Computed values

Formula & Symmetry & Case & Theory & Remark & Result & observed \\
\hline
B20 MnSi & P213 & - & PBEsol & - & volume 11 Å³ per atom & volume 11.82 Å³/atom (diffraction) \\
Mg3SSeTe(11-20) surface & P3m1 & 4.3 Å film & PET-OMAD-S+D3(BJ) (machine-learned potential) & - & surface energy γ 0.5 J/m^2 & - \\
NiO & R$\bar{3}$m & H$_\text{i}^{0}$ defect, 28-atom cell & PBEsol & doubtful: the moment doesn't fit the electron count, so bands are partly filled on this k-mesh & total spin moment per cell 0.803 Bohr magnetons; maximum local spin moment 1.261 Bohr magnetons & - \\
CdGa$_{2}$GeN$_{4}$ & I$\bar{4}$ & In$_\text{Cd}$ defect, under +1.5% of biaxial strain in the (001) plane, 1 in 4 & PBEsol & - & substitutional energy 0.2 eV & - \\
VPt3 & Pm-3m & - & PBE & - & average DOS within approximately ±0.4 eV of the Fermi level 0.999 states/eV per atom; spin polarisation near the Fermi level 66.04 %; maximum local spin moment 1.718 Bohr magnetons & VPt3 (phase not stated): ordered moment 1 μB (for V, 1.7 K, atomically ordered) \\
Li$_{2}$NbSbO$_{6}$ & R3 & V$_\text{Nb}^{0}$ defect, 40-atom cell, from the pure elements & MACE-MPA-0+D3(BJ) (machine-learned potential) & - & formation enthalpy 16.3 eV & - \\
LuLaPt$_{2}$Bi$_{2}$ & R3m & La$_\text{Pt}^{0}$ defect (next to 4 Bi, 1 La and 3 Lu), 24-atom cell, from the pure elements & PBE & - & formation enthalpy 4.9 eV & - \\
H$_{2}$FeSO$_{5}$ & C2/c & N$_\text{O}$ defect (4-fold site), 1 in 20 & LDA & - & lattice parameter along the a axis 6.614 Å; lattice constant b 7.846 Å; lattice constant c 7.073 Å; mean dopant–neighbour distance over the 2 closest atoms 1.037 Å; volume change per atom -3.110 % & - \\
NbWMo$_{2}$Se$_{8}$ & P$\bar{6}$m2 & S$_\text{Se}$ defect (site 4 of 4), 1 in 24 & GFN1-xTB (tight binding) & doubtful: it relaxed to a cell whose proportions differ from the given one's by over 8% & average DOS within approximately ±0.4 eV of the Fermi level 0.338 states/eV per atom & - \\
rutile VO$_{2}$ & P4$_{2}$/mnm & W$_\text{V}$ defect, 12.5% W & LDA & - & average DOS within approximately ±0.4 eV of the Fermi level 0.671 states/eV per atom; spin polarisation near the Fermi level 1.39 %; total spin moment per cell 0.470 Bohr magnetons; maximum local spin moment 0.099 Bohr magnetons & - \\
InGaSb$_{2}$ & P3m1 & (11$\bar{2}$0)-oriented surface, 11.1 Å film & PBE & - & valence band maximum below the vacuum level 4.6 eV & - \\
Nb$_{3}$Cl$_{8}$ & P$\bar{3}$m1 & two-dimensional crystal, 2 layers & PBE+D3(BJ) & - & energy of cleavage 0.3 J/m^2 & - \\
chalcopyrite AgGaS$_{2}$ & I$\bar{4}$2d & (110)-oriented surface, 10.2 Å film & r2SCAN+D4 & - & E$_{vac}$ − E$_{CBM}$ 4.1 eV & - \\
K$_{4}$ZnP$_{2}$ & R$\bar{3}$m & (11$\bar{2}$0)-oriented surface, 11.3 Å film & HSE06@PBE & - & calculated minimum direct energy gap 1.165 eV & - \\
In$_{4}$TeSe$_{2}$S & R3m & S$_\text{In}^{0}$ defect (site 1 of 4), 32-atom cell, from the pure elements & PET-OMat-S+D3(BJ) (machine-learned potential) & - & formation enthalpy 1.8 eV & - \\
HfZrO4 & Cmmm & neutral O vacancy (next to 2 Hf and 1 Zr), 24-atom cell & PBE & - & calculated widest DOS gap near the Fermi level E$_{F}$ 2.490 eV; calculated gap between the highest occupied and lowest unoccupied levels 0.813 eV & - \\
Nb$_{2}$S$_{3}$Se & P3m1 & V$_\text{Se}^{0}$ defect, 24-atom cell & LDA & doubtful & average DOS within approximately ±0.4 eV of the Fermi level 0.554 states/eV per atom & - \\
HfZrN2 & P-6m2 & Ti substituting for Zr, 1 in 9 & r2SCAN & - & substitutional energy 0.5 eV & - \\
Li$_{5}$TaO$_{5}$ & C2/m & Ta$_\text{Li}^{0}$ defect (site 2 of 3), 33-atom cell, from the pure elements & MACE-MPA-0 (machine-learned potential) & - & formation enthalpy 4.3 eV & - \\
Ge$_{2}$SSe & P2$_{1}$/m & two-dimensional crystal, 1 layer & LDA & - & calculated minimum direct energy gap 1.034 eV & bulk Ge2SSe (alloy, Pnma): smallest direct gap 1.38 eV (polarised absorption and photoreflectance) \\
LiAgCo$_{2}$O$_{4}$ & C2/m & - & PBEsol & - & formation energy per atom -1.1 eV per atom & - \\
MoSTe & P3m1 & - & vdW-DF-cx & - & calculated gap between the highest occupied and lowest unoccupied levels 0.000 eV & - \\
LaYO$_{3}$ & P3m1 & V$_\text{O}^{0}$ defect (4-fold site), 30-atom cell, from the pure elements & PBEsol & doubtful: it includes the strain energy of another functional's geometry & formation enthalpy 6.8 eV & - \\
kyawthuite (BiSbO$_{4}$) & C2/c & - & r2SCAN & - & calculated widest DOS gap near the Fermi level E$_{F}$ 3.308 eV; calculated gap between the highest occupied and lowest unoccupied levels 3.308 eV & - \\
PtGe & - & (010)-oriented film, about 7 Å thick & WC & - & work function Φ 4.8 eV & - \\
WMoTe$_{4}$ & Cm & two-dimensional crystal, 2 layers & GLLB-SC & - & calculated E$_{gap}$ 1.5 eV & - \\
Cd$_{2}$HgSSe$_{2}$ & Imm2 & - & PET-OMAD-S (machine-learned potential) & without LO-TO splitting & highest optical phonon frequency at Γ 252 cm-1 & - \\
La$_{2}$YLuO$_{6}$ & P3m1 & (11$\bar{2}$0)-oriented surface, 7.6 Å film & WC & - & valence band maximum below the vacuum level 4.0 eV & - \\
Al$_{7}$P$_{2}$As$_{5}$ & R3m & Sn$_\text{Al}$ defect (site 1 of 7), 1 in 21 & PBE & - & substitutional energy 1.8 eV & - \\
Ga$_{2}$AlP$_{3}$ & P6$_{3}$mc & Si$_\text{P}$ defect (next to 3 Al and 1 Ga), 1 in 18 & PET-OMat-S+D3(BJ) (machine-learned potential) & - & substitutional energy 2.2 eV & - \\
Ga$_{3}$AlAs$_{2}$P$_{2}$ & Cm & (010)-oriented surface, 5.9 Å film & SevenNet-l3i5+D3(BJ) (machine-learned potential) & - & surface energy γ 1.0 J/m^2 & - \\
CdHfO3 & R3c & (11-20) surface, 11.0 Å film & MACE-MPA-0 (machine-learned potential) & - & surface energy γ 1.1 J/m^2 & - \\